Simulation summary

| formula | symmetry | theory | average volume per atom [Å^3/atom] | experimental value |
|---|---|---|---|---|
| LaGaO<sub>3</sub> (lanthanum gallate) | Imma, orthorhombic | PBE+D3 | 12.1 | LaGaO3 (Pnma): volume 11.74 Å³/atom (diffraction) |
| geikielite (MgTiO3) | R-3 | SevenNet-0 (machine-learned potential) | 10.5 | volume 10.26 Å³/atom (diffraction) |
| NbV | Cmmm, orthorhombic | MACE-MPA-0 (machine-learned potential) | 15.9 | - |
| AlInN<sub>2</sub> | P-4m2, tetragonal | revTPSS | 12.9 | - |
| TiIrO<sub>4</sub> | Cmmm, orthorhombic | PBEsol | 10.5 | - |
| Cs<sub>2</sub>Pb<sub>2</sub>IBr<sub>5</sub> | I4/mmm, tetragonal | r2SCAN | 43.3 | - |
| TiSnS<sub>4</sub> | Cm, monoclinic | PBE+D3(BJ) | 20.7 | - |
| rock-salt SnSe | Fm-3m | r2SCAN | 27.1 | volume 27.27 Å³/atom (diffraction) |